DFT results

Q: What does MS2 give for MgLaYO4 (No. 107) (under 2 GPa)?
A: The calculated Eg is 3.0 eV.

Q: What does WC give for Ge2SbGaTe5 (No. 156) ((0001) biaxial strain, ε = -1.5%)?
A: The calculated Eg is 0.0 eV.

Q: What does DFT (LDA) give for wurtzite MgTe (P63mc) (+2.4% biaxial strain in the (11-20) plane, other dimensions held)?
A: The calculated Eg is 1.9 eV.
As measured, unstrained MgTe (β, wurtzite, P63mc) has a band gap of 3.49 eV (direct).

Task: estimate the GLLB-SC result for trigonal Se (No. 154) (under 2 GPa).
Answer: calculated Eg 1.0 eV
Experiment gives Se (P3121) at ambient pressure a band gap of 1.85 eV.

Q: What does rev-vdW-DF2 give for VMoSeTe3 (P3m1) (on the lattice of WMoSeTe3)?
A: The calculated Eg is 0.0 eV.

Q: What does hybrid DFT (HSE06) give for Ga2AlAs3 (Imm2)?
A: The calculated Eg is 1.9 eV.

Task: estimate the DFT (PBEsol) result for Li2BiNbSe6 (P4/m) (at 2 GPa).
Answer: calculated Eg 0.0 eV

Task: estimate the DFT (LDA) result for Ta2O5 (No. 65) (+1.5% uniaxial deformation along [001]).
Answer: calculated Eg 1.9 eV
Experiment gives unstrained Ta2O5 (phase not stated) a band gap of 4.2 eV (300 K).

Q: What does DFT (PBE) give for TiGeO4 (No. 65) (in the ZrGeO4 lattice)?
A: The calculated Eg is 0.9 eV.

Q: What does HSE06@PBE give for AlTaO4 (No. 109)?
A: The calculated Eg is 4.6 eV.

Q: What does WC give for Au3Ag (No. 221) (in the Au3Zn lattice)?
A: The calculated Eg is 0.0 eV.

Task: estimate the mBJ result for β-quartz SiO2.
Answer: calculated Eg 8.6 eV
Measurements on SiO2 (phase not stated) find a band gap of 9.0 eV (indirect).

Task: estimate the GW (G₀W₀@PBE) result for ordered SnS0.5Se0.5 (No. 31) ((010) biaxial strain, ε = -1%).
Answer: calculated Eg 0.7 eV

Task: estimate the DFT (PBE) result for InGa2As3 (No. 44) ((010) biaxial strain, ε = +1%).
Answer: calculated Eg 0.0 eV

Task: estimate the DFT (PBEsol) result for Fe2Co2Ni (No. 160) (+1.5% [11-20] uniaxial strain, lateral dimensions fixed).
Answer: calculated Eg 0.0 eV

Q: What does RPBE give for PbSrZr2O6 (No. 38)?
A: The calculated Eg is 3.6 eV.

Task: estimate the RPBE+D3 result for K4BePAs (No. 160) (sheared by +2.25% between the [1-100] and [0001] axes).
Answer: calculated Eg 1.2 eV

Q: What does DFT (PBEsol) give for RbNaO (No. 129) (under 6 GPa)?
A: The calculated Eg is 1.7 eV.

Q: What does HSE06@PBE give for ZnO (No. 136) (+2% [001] uniaxial strain, lateral dimensions fixed)?
A: The calculated Eg is 2.5 eV.
Experiment gives unstrained ZnO (hexagonal, P63mc) a band gap of 3.35 eV.

Q: What does GW (G₀W₀@PBE) give for cubic perovskite PbSnO3 (No. 221)?
A: The calculated Eg is 2.6 eV.
Experimentally, PbSnO3 (Fd-3m) has a band gap of 2.8 eV (powder, UV-vis diffuse reflectance).

Task: estimate the RPBE result for ordered Hf0.4Zr0.6O2 (No. 166) ((0001) plane strained biaxially by +3%, remaining dimensions unchanged).
Answer: calculated Eg 3.3 eV

Task: estimate the DFT (PBEsol) result for Ti2NBr (No. 187).
Answer: calculated Eg 0.0 eV

Task: estimate the HSE06@PBE result for Ga2AlN3 (No. 156) ((11-20) plane strained biaxially by +2%, remaining dimensions unchanged).
Answer: calculated Eg 3.3 eV
When Ga2AlN3 (alloy, P63mc) is measured, the band gap is 4.09 eV (film, photoluminescence peak).

Task: estimate the DFT (PBE) result for Ru5Rh (Pmm2) (+4.5% uniaxial strain along [100]).
Answer: calculated Eg 0.0 eV

Task: estimate the DFT (PBEsol) result for PdPt5Ge3 (No. 38) (under 4 GPa).
Answer: calculated Eg 0.0 eV

Task: estimate the WC result for TiVO3 (R-3) (+2% biaxial strain in the (11-20) plane, other dimensions held).
Answer: calculated Eg 0.2 eV

Q: What does DFT (LDA) give for RuSi (No. 198) (in the CoSi lattice)?
A: The calculated Eg is 0.2 eV.

Task: estimate the WC result for YInAl2O6 (No. 155).
Answer: calculated Eg 2.3 eV

Task: estimate the DFT (PBEsol) result for AuCu5Br6 (No. 156) (remark: doubtful: the gap is so narrow that the bands may be crossed or inverted).
Answer: calculated Eg 0.1 eV

Q: What does GW (G₀W₀@LDA) give for tetragonal HfO2?
A: The calculated Eg is 6.5 eV.
Experimentally, HfO2 (phase not stated) has a band gap of 5.8 eV (approximate).

Task: estimate the rev-vdW-DF2 result for CuSn3O4 (No. 99) ((001) biaxial strain, ε = +1%).
Answer: calculated Eg 0.0 eV

Task: estimate the RPBE result for Ga4C (P-43m) (at 6 GPa).
Answer: calculated Eg 0.0 eV